{"formula": "BeMgTe₂", "sg": "I4̄2d, No. 122", "xc": "HSE06", "calculated minimum direct energy gap [eV]": 2.86, "crystal density [g/cm^3]": 4.35, "formation energy with respect to competing phases [meV/atom]": 39}
{"formula": "nickel orthosilicate (Ni₂SiO₄)", "sg": "Fd3̄m, No. 227", "xc": "HSE06", "calculated minimum direct energy gap [eV]": 4.98, "crystal density [g/cm^3]": 5.34, "formation energy with respect to competing phases [meV/atom]": 17, "experiment": "density = 5.351 g/cm³ (spinel, single crystal, 298 K)"}
{"formula": "RbLiCN2", "sg": "P4/nmm", "xc": "HSE06", "calculated minimum direct energy gap [eV]": 4.47}
{"formula": "CuLu₃O₆", "sg": "P1̄, No. 2", "xc": "r2SCAN+U", "calculated minimum direct energy gap [eV]": 0.98}
{"formula": "MoO₄Ta", "sg": "P2/c, No. 13", "xc": "HSE06", "calculated minimum direct energy gap [eV]": 2.73, "crystal density [g/cm^3]": 8.10}
{"formula": "Ba5Ta4O15", "sg": "P-3m1", "xc": "HSE06", "calculated minimum direct energy gap [eV]": 4.58}
{"formula": "CuO₃Ta", "sg": "R3̄c, No. 167", "xc": "HSE06", "calculated minimum direct energy gap [eV]": 2.14, "experiment": "band gap = 2.23 eV (powder, diffuse reflectance)"}
{"formula": "BeP₂Si", "sg": "Pna2₁, No. 33", "xc": "r2SCAN", "calculated minimum direct energy gap [eV]": 1.65}
{"formula": "ordered In₀.₂Al₀.₈N", "sg": "Cc, No. 9", "xc": "HSE06", "calculated minimum direct energy gap [eV]": 4.13, "calculated Eg^SOC [eV]": 4.13, "crystal density [g/cm^3]": 4.32, "formation energy with respect to competing phases [meV/atom]": 46, "experiment": "In0.2Al0.8N (alloy, P63mc): band gap = 4.44 eV (film, in the basal plane, 300 K, spectroscopic ellipsometry), band gap = 4.24 eV (film, along c, 300 K, spectroscopic ellipsometry)"}
{"formula": "ordered Mg₀.₇₅Hg₀.₂₅Se", "sg": "Pmn2₁, No. 31", "xc": "HSE06", "calculated minimum direct energy gap [eV]": 2.57, "calculated Eg^SOC [eV]": 2.45}
{"formula": "Mo₃Rb₂Sb₃Se₃Tc₃", "sg": "Pm, No. 6", "case": "spin-paired calculation", "xc": "r2SCAN+rVV10", "calculated minimum direct energy gap [eV]": 0.11}
{"formula": "BaSi2O5", "sg": "C2/c", "xc": "HSE06", "calculated minimum direct energy gap [eV]": 6.57, "calculated Eg^SOC [eV]": 6.57}
{"formula": "AlBi₄In₆S₁₈Tl", "sg": "Pm, No. 6", "xc": "HSE06+D3", "calculated minimum direct energy gap [eV]": 2.29, "crystal density [g/cm^3]": 5.85, "formation energy with respect to competing phases [meV/atom]": 27}
{"formula": "DyO₄Pa", "sg": "R3̄m, No. 166", "xc": "HSE06", "remark": "4f levels left out", "calculated minimum direct energy gap [eV]": 4.96}
{"formula": "C₂MgO₆Sc₆", "sg": "Fmmm, No. 69", "xc": "HSE06", "calculated minimum direct energy gap [eV]": 0.91}
{"formula": "SiSe2", "sg": "P21/c", "xc": "HSE06", "calculated minimum direct energy gap [eV]": 3.34, "calculated Eg^SOC [eV]": 3.11, "experiment": "SiSe2 (phase not stated): band gap = 2.4 eV"}